tetragonal U3Si / PET-OMat-S (machine-learned potential) / average volume per atom: 19.1 A^3/atom; vs measured: volume 19.77 Å³/atom (diffraction)
C1 Ge10 Si1 (space group Cm), neutral vacancy on the Ge sublattice (site 4 of 10), pure-element reservoirs, 36-atom supercell / r²SCAN / formation enthalpy: 2.56 eV
ordered Zr1.75Ti0.25Si (space group Amm2) / PET-OMat-S (machine-learned potential) / bulk modulus K: 123 GPa
WPt2 (space group Immm), In substituting for Pt, 25% In / PBEsol / average DOS within approximately ±0.4 eV of the Fermi level: 0.638 states/eV per atom
Pd5 Si1 Y1 (space group P4/mmm) / r2SCAN-L / average DOS within approximately ±0.4 eV of the Fermi level: 0.176 states/eV per atom
ordered In0.4Ga0.6Sb (space group I-4m2), neutral vacancy on the Ga sublattice (site 2 of 2), pure-element reservoirs, 30-atom supercell / LDA (remark: doubtful: it includes the strain energy of another functional's geometry) / formation enthalpy: 2.55 eV
Ag1 Cu2 P1 S4 (space group Pmn21), Cu-site Pd, dopant: Pd, 25% / HLE17 / total spin magnetic moment of the cell: 1.001 μ_B / maximum atom-resolved spin moment: 0.464 μ_B
Ag2 Au10 La1 (space group P-1), neutral interstitial H atom, calculated in a cell of 26 atoms / r²SCAN / largest displacement magnitude among host-lattice atoms: 0.158 Å